First-principles data

Compound & Space group & System & Theory & Remark & Result & measured \\
\hline
CsGeSbI6 & P312 & with the lattice vectors of TlGeSbI6 & TPSSh & - & calculated band gap 2.79 eV & - \\
triclinic Sc$_3$In$_3$Sn$_2$GeAl$_3$ & P$\bar{1}$ & - & OFR2 & - & electronic density of states near the Fermi level (within about 0.4 eV) 0.433 states/eV per atom & - \\
cubic RhMnTiGe & F$\bar{4}$3m & - & TASK & - & m$_e$* 2.76 m₀ & - \\
KSeO4 & P-1 & - & PBE0 & - & modulus of rigidity (Hill average) 8.83 GPa; isotropic Young's modulus in the Voigt–Reuss–Hill (VRH) scheme 22.77 GPa; highest Gamma-point phonon wavenumber of the calculated cell 988.0 cm⁻¹; Poisson's ratio (Hill) 0.289; longitudinal sound speed in the polycrystalline material 3.283 km/s; isotropic aggregate V$_S$ 1.789 km/s & - \\
MgZnO2 & R3m & - & HSE06 hybrid DFT & - & calculated smallest direct gap 3.385 eV & MgZnO2 (alloy, P63mc): band gap 4.5 eV (film) \\
monoclinic ZnCd$_3$Se$_3$Te & Cm & [100] axis strained uniaxially by -0.75% & DD-RSH-CAM & - & calculated band gap 1.75 eV & - \\
rhombohedral Sn$_7$SSe$_5$Te & R3m & - & PET-OMat-S (machine-learned potential) & - & ΔH$_f$ -0.41 eV atom⁻¹ & - \\
Cs4GaI5 & I4 & - & r2SCAN meta-GGA & doubtful & directional harmonic mean hole mass ⟨1/m$_h$*⟩⁻¹ 3.375 m₀ & - \\
orthorhombic La$_4$Se$_3$S$_3$ & Pmc2$_1$ & - & N12 & - & directional harmonic mean hole mass ⟨1/m$_h$*⟩⁻¹ 0.728 m₀; formation energy referenced to the Pnma phases of La$_2$S$_3$ and La$_2$Se$_3$ 13.09 meV per atom & - \\
orthorhombic Ga$_3$AlZn$_4$O$_{10}$ & Fmm2 & - & MACE-MPA-0 (machine-learned potential) & - & ΔH$_f$ -1.78 eV atom⁻¹ & - \\
LaZr3 & P4/mmm & - & HSE06 hybrid DFT & - & electronic density of states near the Fermi level (within about 0.2 eV) 0.946 states/eV per atom; Fermi-surface average of v$_F$ 3.239 10⁵ m/s & - \\
monoclinic Cu$_3$YLa$_2$O$_6$ & C2/m & - & SevenNet-0+D3(BJ) (machine-learned potential) & - & bulk modulus 107 GPa & - \\